[DFT (PBEsol)] monoclinic V4Pd4AgAu3 (C2) (remark: doubtful): atomic volume = 14.6 Å³/atom
[MACE-MPA-0 (machine-learned potential)] orthorhombic SrAuGe2 (Cmcm), +2% biaxial strain in the (001) plane: elastic strain energy = 4.072 meV atom⁻¹, half-trace of the in-plane stress tensor (compression negative) = 1.343 GPa
[vdW-DF-cx] orthorhombic ScAgHfSe4 (Imma): electron band mass = 0.24 m0
[DFT (PBEsol)] trigonal Ba3SrZn3F14 (P31m): atomic volume = 14.8 Å³/atom
[DD-RSH-CAM] Hf2TiSiO8 (P2/m): calculated minimum direct energy gap = 5.033 eV
[hybrid DFT (HSE06)] Ti2Ni4SnGa (P4/mmm): atomic volume = 13.4 Å³/atom
[DFT (PBEsol)] Hf2Rh (I4/mmm): E_f = -0.61 eV per atom; vs expt.: Hf2Rh (Fd-3m): formation enthalpy -201 kJ/mol (give or take 0.016)
[hybrid DFT (HSE06)] Gd3Al (P4mm) (remark: not the ground state): magnetic moment per atom = 0.00 μ_B/atom
[AM05] tetragonal Pb2HgSTe2 (I4/mmm) (remark: doubtful: it includes the strain energy of another functional's geometry): E_f = -0.25 eV per atom
[SevenNet-0 (machine-learned potential)] CaUSi4 (I-4m2): total-energy difference E − E(ordered Pmma) = -1.879 meV atom⁻¹
[DFT (PBEsol)] tetragonal BaAl4 (I4/mmm), -0.75% biaxial strain in the (001) plane: atomic volume = 22.7 Å³/atom
[PET-OMat-S (machine-learned potential)] tetragonal ZrNi2In5 (I4/mmm): E_f = -0.17 eV per atom